InSb3Te6 [Pm] / PBE+D3(BJ) / V/N: 31.1 Å³/atom
epsilon-FeSi [P213] / MACE-MPA-0 (machine-learned potential) / V/N: 10.7 Å³/atom
(001)-oriented c-sodium tetrathioantimonate surface, slab thickness = 10.7 Å / DFT-LDA / CBM depth below vacuum: 4.35 eV
Sc4AlInN6 [Cmmm], neutral N vacancy (site 1 of 4), 24-atom cell / DFT (PBEsol) (remark: doubtful) / total spin magnetic moment of the cell: 0.001 μB / maximum local spin moment: 0.000 μB
(010)-oriented TaWMo surface [Fmm2], slab thickness = 11.3 Å / DFT (PBEsol) / mean nearest-neighbour distance: 2.705 angstrom / vertical distance between the film's topmost and bottommost nuclei: 9.149 angstrom / smallest interatomic separation: 2.668 angstrom
BiSb3Se2Te4 [Cm], nanosheet, 1-layer-thick film / PBE+D3(BJ) / mean nearest-neighbour distance: 2.975 angstrom / out-of-plane distance between the outermost atoms: 7.149 angstrom / lattice parameter along the a axis: 4.180 angstrom / lattice parameter b: 7.253 angstrom
(10-10)-oriented ScAuGe surface [P63mc], slab thickness = 3.7 Å / r2SCAN meta-GGA (remark: doubtful: it includes the strain energy of another functional's geometry) / E_surf: 1.49 J/m²
K4Na4Si3GeAs8 [C2] / DFT (PBE) / mass per unit volume: 2.953 g/cm³ / mean nearest-neighbour distance: 2.751 angstrom / lattice parameter along the a axis: 9.340 angstrom / lattice parameter b: 12.91 angstrom / c: 9.383 angstrom / lattice parameter β (conventional cell): 92.56 degrees
C14 TaCo2 [P63/mmc] / r2SCAN+rVV10 / magnetic moment per atom: 1.02 Bohr magnetons per atom
YThNi4B4C2 [Cmmm] / DFT (PBEsol) / V/N: 10.9 Å³/atom
(110)-oriented cadmium germanium diphosphide chalcopyrite surface, slab thickness = 8.1 Å / WC / E_vac − E_VBM: 5.35 eV
scandium orthoaluminate (ScAlO3) [R3m], (11-20) surface plane, slab thickness = 8.0 Å / DFT (PBEsol) / CBM depth below vacuum: 2.42 eV
bismuth tellurium iodide (BiTeI) [P63mc], nanosheet, 4-layer slab / PBEsol+D3 / hole effective mass mh* harmonically averaged over directions: 0.943 m0
ordered Sc0.75In0.25N [Pm-3m], point defect V_In^×, periodic cell with 32 atoms / DFT-LDA (remark: doubtful) / total spin magnetic moment of the cell: 0.249 μB / maximum local spin moment: 0.015 μB
(001)-oriented β-GaAlO3 surface, slab thickness = 22.4 Å / DFT (PBEsol) (remark: doubtful: it includes the strain energy of another functional's geometry) / E_surf: 2.19 J/m²
Li2GeTeO6 [R3], point defect Te_Li^× (3-fold site), periodic cell with 40 atoms / DFT (PBE) / computed widest gap in the density of states around EF: 0.973 eV / computed energy separation between the highest filled and lowest empty states: 0.000 eV; vs measured: undoped Li2GeTeO6 (R3): band gap 4.65 eV (powder, diffuse reflectance)
tetragonal tungstia [P4/ncc] / r2SCAN meta-GGA / V/N: 13.5 Å³/atom; vs measured: volume 13.74 Å³/atom (diffraction)
TiNbNi2Al4 [Pmm2] / DFT (PBEsol) / computed band gap Eg: 0.00 eV
(110)-oriented IrCoCdSi surface [P4mm], slab thickness = 8.0 Å / r2SCAN meta-GGA / DOS near EF (about ±0.2 eV): 0.413 states/eV per atom / spin polarization ratio near the Fermi energy: -10.45 % / maximum local spin moment: 1.156 μB
iridium (Ir), point defect V_Ir^×, 27-atom supercell, elemental reference states / PET-MAD-S 1.6 (machine-learned potential) / formation enthalpy: 2.05 eV; vs measured: Ir (Fm-3m): vacancy formation energy 1.97 eV
(11-20)-oriented HfWN2 surface [P-6m2], slab thickness = 7.3 Å / DFT (PBE) / mean nearest-neighbour distance: 2.085 angstrom / vertical distance between the film's topmost and bottommost nuclei: 6.196 angstrom / smallest interatomic separation: 2.014 angstrom
AlB5N6 [Cm] / HSE06@PBE / computed widest gap in the density of states around EF: 3.836 eV / computed energy separation between the highest filled and lowest empty states: 3.836 eV
(010)-oriented ordered Mg0.25Zn0.75S0.75Se0.25 surface [Cm], slab thickness = 3.9 Å / DFT (PBEsol) / E_surf: 0.39 J/m²
magnesium silicon arsenide (MgSiAs2) [P3m1], (11-20) surface plane, slab thickness = 8.0 Å / DFT (PBEsol) / E_surf: 0.33 J/m²
K2NaCl3 [P-3m1], point defect Se_Cl (next to 6 K), substituted fraction x = 1/12 / DFT (PBEsol) / total spin magnetic moment of the cell: 1 μB / maximum local spin moment: 0.492 μB
Sr3HfNb2O9 [Cmmm] / DFT (PBEsol) / DOS near EF (about ±0.4 eV): 0.186 states/eV per atom
ordered In0.5Ga0.5Se [P3m1], nanosheet, 2-layer slab / PBEsol+D3(BJ) / CBM depth below vacuum: 4.48 eV
nickel monoaluminide (NiAl) [P4/mmm], point defect Fe_Ni, 12.5% Fe-doped, under -1% (001) epitaxial strain / DFT (PBE) / DOS near EF (about ±0.4 eV): 0.490 states/eV per atom / spin polarization ratio near the Fermi energy: -1.78 % / total spin magnetic moment of the cell: 1.18 μB / maximum local spin moment: 0.916 μB
NbWS2Te2 [Cm] / r2SCAN+rVV10 / DOS near EF (about ±0.2 eV): 0.611 states/eV per atom
(010)-oriented SnSi2Ge3 surface [Imm2], slab thickness 12.1 Å, H-passivated / DFT (PBEsol) / CBM depth below vacuum: 3.64 eV
Li2SiO3 [Cmc21] / DFT (PBEsol) / V/N: 9.8 Å³/atom; vs measured: volume 9.84 Å³/atom (diffraction)
calcium metavanadate (CaV2O6) [C2/m] / HSEsol / computed minimum direct band gap: 4.313 eV